triclinic Mg$_2$HfVO$_6$ (magnesium hafnium vanadium oxide) [P1]
functional: r2SCAN+U
μ_V: 0.77 μ_B

monoclinic vanadyl molybdate [Cm]
functional: r2SCAN+U+rVV10
μ_V: 0.29 μ_B
μ_Mo: 0.34 μ_B
experiment: VMoO5 (P4/n): ordered moment = 0.41 μB (for V, 2 K, neutron powder diffraction)

rhombohedral Y$_3$Fe$_7$Co$_2$ intermetallic [R$\bar{3}$m]
functional: r²SCAN
μ_Co: 1.86 μ_B

BaInAmO4 [P2_1/c, monoclinic]
functional: r²SCAN
μ_Am: 5.29 μ_B

tetragonal La$_3$VN$_5$ (lanthanum vanadium nitride) [I4/mcm]
functional: r²SCAN
μ_V: -0.04 μ_B

tetragonal Fr$_4$VS$_4$ (francium vanadium sulfide) [P4$_2$/nmc]
functional: r2SCAN+rVV10
μ_V: 0.88 μ_B

rhombohedral HfTa$_2$Fe$_9$ intermetallic [R$\bar{3}$m]
functional: r²SCAN
μ_Hf: -0.40 μ_B
μ_Ta: -0.58 μ_B

triclinic FrAm(SeO$_4$)$_2$ [P$\bar{1}$]
functional: r²SCAN
μ_Am: 5.43 μ_B

Cs2PdPu3O12 [C2/m]
functional: r²SCAN
μ_Pd: 0.41 μ_B

orthorhombic MnPd$_6$Ga$_5$ intermetallic [Cmmm]
functional: r²SCAN
μ_Mn: 4.17 μ_B

orthorhombic NpSiH [Cmcm]
functional: r²SCAN
μ_Np: 3.17 μ_B
μ_Si: -0.05 μ_B

rhombohedral Ca$_2$LaNi$_8$Pt intermetallic [R$\bar{3}$m]
functional: r²SCAN
μ_Ca: -0.04 μ_B
μ_La: -0.07 μ_B
μ_Pt: 0.04 μ_B